Li$_2$FeCrO$_4$ [I$\bar{4}$m2, No. 119] by r²SCAN+U => ρ$_{calc}$ 4.42 g/cm³, E$_{compound}$ − E$_{competing}$ phases 19 meV/atom
ScMgCCl [P63mc], (10-11) surface by DFT-r2SCAN (remark: may be polar) => surface energy 1.3 J/m^2
W$_2$FeAl$_2$Si$_4$ [I4/mmm, No. 139] by DFT-r2SCAN => bulk modulus 193 GPa
HgGaTeSeI [Cm, No. 8] by r²SCAN+rVV10 => average volume per atom 32 Å^3/atom
Ni$_2$CoSe$_6$ [Pbca, No. 61], double counting: fixed, bands: r2scan, kelvin: 600 by r²SCAN+DMFT at 600 K with a fixed double counting, paramagnetic => paramagnetic DMFT band gap 0.0 eV, max. long-lived local moment m$_z$ (DMFT, PM phase) 0.60 Bohr magnetons, largest equal-time local moment ⟨m_z²⟩^(1/2) from dynamical mean-field theory (DMFT) 1.46 Bohr magnetons
NiScO$_2$ [C2/m, No. 12] by DFT-r2SCAN => bulk modulus 153 GPa
Ba$_7$Ti$_6$Si(BO$_3$)$_{14}$ [R$\bar{3}$c, No. 167] by r²SCAN+rVV10 => ρ$_{calc}$ 4.25 g/cm³, cohesive energy E$_c$ 6.75 eV/atom
Fe$_2$CoGa [F$\bar{4}$3m, No. 216] by DFT-r2SCAN => net magnetic moment μ 1.6 Bohr magnetons per atom; vs experiment: Fe2CoGa (L2_1, Fm-3m): saturation moment per atom 1.27 μB
NiTeO$_4$ [P2$_1$/c, No. 14], start: HSE06 by spin-polarised G₀W₀@HSE06 => onset of empty d states above E$_C$ in HSE06-based G0W0 2.78 eV
MnSnVO6 [P21212] by r²SCAN+U+rVV10 => ρ$_{calc}$ 5.64 g/cm³, E$_{compound}$ − E$_{competing}$ phases 28 meV/atom, DOS at the Fermi level 0.05 per eV per atom
Mo$_4$NH$_2$(010) surface [Pbam, No. 55] by DFT-r2SCAN => WF 4.2 eV
NiSb2 [Pa-3], no spin by r²SCAN+rVV10 => average volume per atom 20 Å^3/atom; vs experiment: NiSb2 (Pnnm): volume 20.95 Å³/atom (diffraction)